DFT results

formula	symmetry	experiment	method	Fe spin moment [Bohr magnetons]
B20 FeGe	-	ordered moment = 1 μB (cubic B20, for Fe, quoted from earlier work)	vdW-DF-cx	1.11
CuFeSe2	P-42m, no. 111	-	PBEsol	2.50